DFT (r2SCAN) gives hcp Sn a volume of 27.0 Å³ per atom. As measured, Sn (I41/amd) has a volume of 27.05 Å³/atom (diffraction).